crystal; symmetry; case; method; volume [Å³ per atom]; experiment
hexagonal cobalt tungsten arsenide CoWAs2; P63/mmc, #194; -; HSE; 15; -
NiCo6Ge; P-6m2; +1.5% biaxial strain in the (0001) plane; vdW-DF2; 12; -
delafossite AgAlO2; R-3m; -; r2SCAN+D3(BJ); 11; AgAlO2 (P63/mmc): volume = 11.09 Å³/atom (diffraction)
orthorhombic barium strontium iron oxide BaSr2FeO5; Immm, #71; ferromagnetic (110) planes stacked antiferromagnetically; GGA-PBEsol; 14; -
Co2Ga2Sn; P-3m1; -; HSE12; 14; -
Al8As7Sb; R3; -; MACE-MPA-0+D3(BJ) (machine-learned potential); 22; -
orthorhombic Al3InP3Sb; Pmm2, #25; -; PET-MAD-S 1.6 (machine-learned potential); 24; -
Hg2Ge2PAs3; C2; -; SG4; 24; -
monoclinic yttrium niobium oxide Y5Nb2O12; C2/m, #12; biaxial ε∥ = -2%, (001) plane; MACE-MPA-0 (machine-learned potential); 13; -
tetragonal intermetallic Ta7Mo; I4/mmm, #139; biaxial ε∥ = +1%, (001) plane; GGA-PBEsol; 17; -
Au6Cd; R-3; at 5 GPa; GGA-PBEsol; 17; -
tetragonal intermetallic Mn8Sn; I4/mmm, #139; under uniaxial strain of +2% in the [001] direction; HSE; 11; -
KAgGaBO4; I-4; -; r²SCAN; 12; -
NbW2Mo8; C2/m; -; HSE; 16; -
tetragonal CdAg2GeS4; I-42m, #121; -; HSE; 23; -
tetragonal intermetallic Cu5PtNi2; I4/mmm, #139; -; SevenNet-l3i5 (machine-learned potential); 12; -